Simulation summary

* HfSb₂ (P4/nmm): r2SCAN ρab (phonon-limited, 300 K) 25.07 μΩ-cm, phonon contribution to the c-axis resistivity at room temperature 158.3 μΩ-cm, electron-phonon interaction constant lambda 0.647, electron MFP at room temperature 6.498 nm
* Al₂VTi₅C₄ (P3m1): r2SCAN ρab (phonon-limited, 300 K) 24.48 μΩ-cm, phonon contribution to the c-axis resistivity at room temperature 105.1 μΩ-cm, electron-phonon interaction constant lambda 0.234, electron MFP at room temperature 8.484 nm
* Cu2NiSn (P4/mmm): r2SCAN ρab (phonon-limited, 300 K) 7.939 μΩ-cm, phonon contribution to the c-axis resistivity at room temperature 10.52 μΩ-cm, electron-phonon interaction constant lambda 0.328, electron MFP at room temperature 9.583 nm
* Al₂NiTi (P4/mmm): r2SCAN ρab (phonon-limited, 300 K) 13.41 μΩ-cm, phonon contribution to the c-axis resistivity at room temperature 12.97 μΩ-cm, electron-phonon interaction constant lambda 0.225, electron MFP at room temperature 11.24 nm
* SnAg₃ (I4/mmm): PBEsol ρab (phonon-limited, 300 K) 8.317 μΩ-cm, phonon contribution to the c-axis resistivity at room temperature 11.53 μΩ-cm, electron-phonon interaction constant lambda 0.360, electron MFP at room temperature 12.62 nm [measured: SnAg3 (Cu3Ti type (oP8), Pmmn): resistivity 12.5 μΩ cm]
* ordered Hf₁.₅Ti₀.₅AlC (P3m1): r2SCAN ρab (phonon-limited, 300 K) 11.07 μΩ-cm, phonon contribution to the c-axis resistivity at room temperature 44.45 μΩ-cm, electron-phonon interaction constant lambda 0.213, electron MFP at room temperature 12.11 nm
* Ga₂Sc₆N (Fm3̄m), +1% biaxial strain in the (001) plane, other dimensions held: PBEsol ρab (phonon-limited, 300 K) 54.16 μΩ-cm, phonon contribution to the c-axis resistivity at room temperature 54.30 μΩ-cm, electron-phonon interaction constant lambda 0.292, electron MFP at room temperature 4.497 nm
* In (I4/mmm): PBEsol ρab (phonon-limited, 300 K) 7.311 μΩ-cm, phonon contribution to the c-axis resistivity at room temperature 7.577 μΩ-cm, electron-phonon interaction constant lambda 0.858, electron MFP at room temperature 10.11 nm [measured: resistivity 8.33 μΩ cm (in the basal plane, 298 K), resistivity 8 μΩ cm (tetragonal, single crystal, along c, 298 K), electron–phonon coupling constant 0.81]
* Zr2PdZn3In2 (P-4m2), on the lattice of Zr2PdCu3In2: PBEsol ρab (phonon-limited, 300 K) 82.62 μΩ-cm, phonon contribution to the c-axis resistivity at room temperature 77.22 μΩ-cm, electron-phonon interaction constant lambda 0.846, electron MFP at room temperature 3.001 nm
* Ni₄Mo (I4/m): PBEsol ρab (phonon-limited, 300 K) 36.15 μΩ-cm, phonon contribution to the c-axis resistivity at room temperature 25.91 μΩ-cm, electron-phonon interaction constant lambda 0.307, electron MFP at room temperature 3.869 nm [measured: resistivity 48 μΩ cm (298 K)]
* AgAuMgLa (R3m): r2SCAN ρab (phonon-limited, 300 K) 18.07 μΩ-cm, phonon contribution to the c-axis resistivity at room temperature 41.74 μΩ-cm, electron-phonon interaction constant lambda 0.467, electron MFP at room temperature 5.857 nm
* SrRu2SiP (I4mm): r2SCAN ρab (phonon-limited, 300 K) 22.88 μΩ-cm, phonon contribution to the c-axis resistivity at room temperature 19.38 μΩ-cm, electron-phonon interaction constant lambda 0.321, electron MFP at room temperature 7.909 nm